DFT results

When tetragonal BeSe (beryllium selenide) (space group P4/nmm, tetragonal) (under uniaxial strain of +0.5% in the [100] direction) is calculated with GFN1-xTB (tight binding) (remark: without LO-TO splitting), the highest optical phonon frequency at Γ is 501 cm^-1. Measurements on BeSe (F-43m) find a highest zone-centre phonon of 501 cm⁻¹ (film, Raman scattering).
When monoclinic Bi2 O8 Sc1 Y1 (space group P2, monoclinic) is calculated with r2SCAN, the mean atomic volume is 13.2 Å³/atom.
We ran PBEsol on cubic Li3SbS4 (lithium tetrathioantimonate) (space group P-43m, cubic) (under biaxial strain of -0.5% in the (001) plane) (remark: doubtful) and found that its static dielectric constant is 7.1.
We ran rSCAN on orthorhombic ordered Ga0.4Al0.6P0.6Sb0.4 (space group Imm2, orthorhombic) (remark: doubtful: it includes the strain energy of another functional's geometry) and found that its formation energy from the elements is -0.43 eV atom⁻¹.
We ran PET-OMat-S (machine-learned potential) on ZnIn4Sb4S (space group R3m) and found that its lowest optical-branch frequency at the BZ center (negative for an imaginary mode) is -35.11 cm^-1.
When trigonal Ga2 Ni2 Sn1 (space group P-3m1, trigonal) ((0001) in-plane biaxial strain of -4.5%, no out-of-plane cell relaxation) is calculated with r2SCAN, the mean NN distance is 2.357 Å, the shortest Ni nearest-neighbour distance is 2.330 Å and the longest Ni bond length in the first coordination shell is 2.796 Å.
We ran PBEsol on triclinic Al1 Cd1 In1 Se3 Te1 (space group P1, triclinic) (under uniaxial strain of +2.4% in the [100] direction) (remark: doubtful) and found that its static dielectric constant is 11.0.
We ran LDA on tetragonal Al1 Cu1 Pt2 (space group P4/mmm, tetragonal) and found that its formation energy from the elements is -0.75 eV atom⁻¹.
When monoclinic Ge3 O8 Zn2 (space group C2/m, monoclinic) is calculated with r2SCAN+D3(BJ)-ATM, the calculated bandgap energy is 2.91 eV.
When Pd2InTi (space group P4/mmm) is calculated with PBEsol, the mean atomic volume is 16.4 Å³/atom.
When trigonal Al2 Bi3 In2 P1 (space group P3m1, trigonal) (using the In2Al2PSb3 cell parameters) is calculated with SOGGA, the calculated bandgap energy is 0.00 eV.
We ran PET-OMat-S (machine-learned potential) on monoclinic ordered NaIn2I1.5Cl1.5 (space group C2, monoclinic) (remark: doubtful: the cell and its end members may not have kept one structure) and found that its formation energy referenced to the Immm phases of NaIn2I3 and NaIn2Cl3 is 0.583 meV atom⁻¹.
We ran HSE12s+SOC on trigonal Mo6 Ta2 W1 (space group P-31m, trigonal) and found that its electronic density of states near the Fermi level (within about 0.2 eV) is 0.370 states/eV per atom.
We ran PET-MAD-S 1.6 (machine-learned potential) on cubic Ni5 Ta1 (space group F-43m, cubic) (+2.4% strain along [111], no Poisson relaxation) and found that its strain energy Es is 7.753 meV atom⁻¹ and its σ_uniaxial (tensile > 0) is 8.707 GPa.
When trigonal Au9 Nb2 Sb1 (space group P-3m1, trigonal) is calculated with PBEsol, the mean atomic volume is 17.9 Å³/atom.
We ran r2SCAN on SrCaRuH6 (space group F-43m) and found that its electron effective mass m* is 0.70 mₑ.
We ran rSCAN on hexagonal As1 K1 Na1 Rb1 (space group P63mc, hexagonal) and found that its electron effective mass m* is 0.13 mₑ.
We ran PBEsol on orthorhombic Al2 Ga2 In3 P7 (space group Imm2, orthorhombic) and found that its average electronic part of the relative permittivity is 10.14 and its mean long-wavelength refractive index is 3.184.
When cubic ordered Cs0.5Rb0.5VN2 (space group F-43m, cubic) (under uniaxial strain of +1% in the [110] direction) is calculated with DD-RSH-CAM, the calculated smallest direct gap is 1.375 eV.
When tetragonal Ag2 Cu1 Mg1 (space group I4/mmm, tetragonal) ((110) in-plane biaxial strain of +2.4%, no out-of-plane cell relaxation) is calculated with PBEsol (remark: without LO-TO splitting), the highest optical phonon frequency at Γ is 247 cm^-1.
When monoclinic Ag1 Au3 Li4 O4 (space group C2/m, monoclinic) is calculated with WC (remark: doubtful: it includes the strain energy of another functional's geometry), the formation energy from the elements is -0.90 eV atom⁻¹.
We ran PBEsol on orthorhombic ordered GeZr0.5Ti0.5O4 (space group Cmm2, orthorhombic) and found that its lowest optical-branch frequency at the BZ center (negative for an imaginary mode) is 40.75 cm^-1.
When HfIn2Al (space group I-4m2) is calculated with optB88-vdW, the mean atomic volume is 20.8 Å³/atom.
We ran HSE06 on trigonal F1 H2 K3 (space group P-3m1, trigonal) and found that its calculated bandgap energy is 4.66 eV.